First-principles data

crystal, symmetry, method, theoretical energy gap [eV], experiment
cubic zinc scandium selenide ZnSc2Se4, No. 227, DD-r2SCANH with spin-orbit coupling, 0.97, "band gap = 1.35 eV (powder, diffuse reflectance)"